Simulation summary

When ordered Ba0.5Sr0.5HfO3 (space group #146) is calculated with r²SCAN+D3(BJ)-ATM, the static dielectric constant is 12.9.

We ran GGA-PBEsol on TaB4 (space group P63/mmc) and found that its volume is 8.6 Å³/atom.

When Be4MgSe4Te (space group #44) is calculated with r²SCAN, the density is 4.197 g/cm³, the mean distance to the nearest neighbour is 2.309 Å, the lattice constant a is 3.789 Å, the lattice constant b is 3.814 Å, the lattice constant c is 27.58 Å and the mean distance from the Be site to its 4 nearest neighbours is 2.289 Å.

When Sc3As2S (space group #164) is calculated with GGA-PBEsol, the bulk modulus is 96 GPa.

We ran LDA on GaBP2 (space group #156) and found that its formation energy is -0.18 eV/atom.

When Cs2KRbSeS (space group I212121) is calculated with r²SCAN, the mean electron effective mass is 0.35 m_e.

When LiBa4AgC2O10 (space group #121) is calculated with GGA-PBEsol, the bulk modulus is 73 GPa.

When Na2ScCl5 (space group P4/mmm) is calculated with SCAN+rVV10, the computed band gap is 3.59 eV.

We ran SOGGA11 on Y2SiGeO7 (space group P21/m) and found that its mean electron effective mass is 0.82 m_e.

We ran LDA on Ti4TaC4 (space group #87) and found that its density of states within about 0.2 eV of the Fermi level is 0.423 states/eV per atom.

We ran r²SCAN on InGa2N3 (space group I-4m2) and found that its lattice constant a is 3.290 Å, its lattice constant c is 14.12 Å, its density is 6.439 g/cm³, its mean distance to the nearest neighbour is 1.996 Å, its shortest distance from N to its first shell of neighbours is 1.966 Å and its longest distance from N to its first shell of neighbours is 2.138 Å.

We ran MS2 on Tl7InS4 (space group #156) and found that its mean electron effective mass is 0.23 m_e.

When RhBr3 (space group C2/m) (at 1 GPa) is calculated with LDA (remark: without LO-TO splitting), the highest zone-center phonon frequency is 271 cm-1.

When La2Zn2AsSbO2 (space group #99) (+0.8% (001) biaxial strain) is calculated with r²SCAN (remark: without LO-TO splitting), the highest zone-center phonon frequency is 402 cm-1.

We ran GGA-PBEsol on Ga2SiTe (space group I-42d) and found that its lowest optical phonon at the zone centre (negative if imaginary) is 56.17 cm⁻¹, its mean lattice thermal conductivity at 300 K is 9.528 W/(m K) and its lattice thermal conductivity across the c axis at 300 K is 9.928 W/(m K).

When Rb2KTcO4 (space group #82) is calculated with HSE, the computed band gap is 2.18 eV.

When CaLuS2 (space group #123) is calculated with HSEsol, the computed band gap is 0.00 eV.

When Ti3Zn2Al (space group #65) is calculated with GGA-PBEsol, the formation energy is -0.28 eV/atom.

When gallium mononitride (+2.4% [1-100] uniaxial strain) is calculated with GGA-PBEsol, the volume is 11.5 Å³/atom. Experiment gives unstrained GaN (P63mc) a volume of 11.52 Å³/atom (diffraction).

We ran PBEsol+DMFT on Ti2AgGa (space group Fm-3m) (on the lattice of Sc2AgGa) and found that its largest lasting moment of a d shell in the paramagnet is 0.564 μB, its largest instantaneous moment of a d shell is 1.756 μB and its mass enhancement of the quasiparticles is 1.659.

We ran r²SCAN on ordered Mg0.2Cd0.8S0.4Te0.6 (space group #160) and found that its mean electron effective mass is 0.13 m_e.

We ran r²SCAN on In3RhGa2 (space group #71) and found that its lowest optical phonon at the zone centre (negative if imaginary) is 26.11 cm⁻¹.

We ran HSE on KAs4O6I (space group #191) and found that its density is 4.057 g/cm³, its mean distance to the nearest neighbour is 2.076 Å, its lattice constant a is 5.289 Å, its lattice constant c is 9.488 Å and its mean distance from the I site to its 24 nearest neighbours is 3.831 Å. As measured, it has a = 5.281, c = 9.169 Å (diffraction).

We ran r²SCAN on WGe2 (space group I4/mmm) (+2% biaxial strain in the (001) plane, other dimensions held) (remark: without LO-TO splitting) and found that its highest zone-center phonon frequency is 265 cm-1.